Relaxed structures from a DFT study of InSb (F-43m) with Si on 1.56% of the Sb sites (2.3×10²⁰ cm⁻³); periodic array of neutral dopants, at the undoped r2SCAN+rVV10 lattice

They can include metastable forms, forms that only their symmetry keeps from distorting, and reference structures, such as a clean host or a free molecule. Many lattices were held, and may come from another functional.

A doped cell (64 In, 63 Sb and 1 Si atoms), relaxed in r2SCAN on the undoped crystal's lattice:
128
Lattice="0 13.0415 13.0415 13.0415 0 13.0415 13.0415 13.0415 0" pbc="T T T"
In 3.246 3.252 0.015
In 6.522 6.52 0.001
In 9.79 9.796 0.015
In 13.044 13.039 0.026
Sb 4.888 4.89 1.631
Sb 8.151 8.154 1.631
Sb 1.597 1.656 1.663
Sb 11.385 11.444 1.663
In 6.514 3.256 3.265
In 3.246 6.506 3.269
In 9.785 6.527 3.265
In 6.535 9.796 3.269
In 13.044 9.807 3.257
In 16.276 13.039 3.257
In 9.914 13.174 3.393
In 12.909 16.169 3.393
Sb 4.875 1.63 4.891
Sb 1.597 4.857 4.865
Sb 8.15 4.891 4.889
Sb 4.891 8.151 4.884
Sb 11.411 8.167 4.891
Sb 8.184 11.444 4.865
Sb 14.639 11.444 4.916
Si 11.411 14.672 4.891
In 12.909 13.174 6.388
In 9.914 16.169 6.388
In 6.514 0.004 6.517
In 9.78 3.261 6.522
In 6.519 6.522 6.522
In 13.037 6.527 6.517
In 3.262 9.78 6.522
In 9.778 9.807 6.524
In 16.287 9.796 6.512
In 6.547 13.039 6.524
In 16.276 16.305 6.524
In 13.044 19.536 6.524
Sb 4.887 4.887 8.147
Sb 1.626 8.147 8.147
Sb 8.155 8.155 8.147
Sb 4.894 11.415 8.147
Sb 11.437 11.444 8.118
Sb 14.639 14.646 8.118
Sb 8.184 14.698 8.118
Sb 11.385 17.899 8.118
Sb 8.15 1.629 8.152
Sb 11.413 4.891 8.152
Sb 14.671 8.154 8.15
Sb 17.929 11.412 8.15
In 9.785 0.004 9.788
In 6.519 3.261 9.783
In 13.037 3.256 9.788
In 3.26 6.52 9.78
In 9.78 6.522 9.783
In 16.301 6.52 9.78
In 0.001 9.78 9.783
In 6.522 9.782 9.78
In 13.033 9.796 9.766
In 19.563 9.782 9.78
In 3.262 13.04 9.783
In 9.778 13.039 9.755
In 16.287 13.05 9.766
In 6.535 16.293 9.766
In 13.044 16.305 9.755
In 9.79 19.548 9.766
Sb 11.411 1.63 11.427
Sb 8.155 4.887 11.415
Sb 14.671 4.89 11.414
Sb 4.891 8.151 11.411
Sb 11.418 8.151 11.411
Sb 17.932 8.151 11.411
Sb 1.626 11.415 11.415
Sb 8.155 11.415 11.407
Sb 14.671 11.412 11.409
Sb 21.193 11.412 11.414
Sb 4.891 14.678 11.411
Sb 11.411 14.672 11.396
Sb 17.932 14.665 11.411
Sb 8.151 17.932 11.409
Sb 14.668 17.928 11.407
Sb 11.405 21.192 11.411
In 6.522 6.52 13.042
In 3.26 9.782 13.042
In 9.78 9.78 13.04
In 16.301 9.782 13.043
In 6.519 13.04 13.04
In 13.037 13.046 13.035
In 9.785 16.298 13.035
In 16.303 16.303 13.04
In 13.043 19.564 13.04
In 13.033 6.506 13.056
In 19.577 13.05 13.056
In 22.82 16.305 13.068
Sb 11.437 4.857 14.705
Sb 8.155 8.147 14.676
Sb 14.671 8.148 14.672
Sb 4.887 11.415 14.676
Sb 11.413 11.411 14.671
Sb 17.935 11.412 14.672
Sb 21.226 14.646 14.705
Sb 8.15 14.673 14.671
Sb 14.672 14.67 14.671
Sb 11.41 17.933 14.671
Sb 17.936 17.928 14.676
Sb 14.668 21.196 14.676
In 6.519 9.78 16.301
In 13.037 9.775 16.306
In 9.78 13.041 16.301
In 16.308 13.046 16.306
In 13.042 16.303 16.301
In 19.589 16.305 16.299
In 22.82 19.536 16.299
In 16.303 19.564 16.301
Sb 11.411 8.135 17.932
Sb 8.15 11.411 17.934
Sb 14.672 11.411 17.93
Sb 11.411 14.672 17.932
Sb 17.948 14.672 17.932
Sb 14.672 17.933 17.934
Sb 17.932 21.192 17.938
Sb 21.226 17.899 17.958
In 9.785 9.775 19.558
In 13.042 13.041 19.563
In 16.308 16.298 19.558
In 19.577 19.548 19.554
Sb 11.41 11.411 21.193
Sb 14.672 14.673 21.193
Sb 17.935 17.932 21.192
Sb 21.193 21.19 21.192
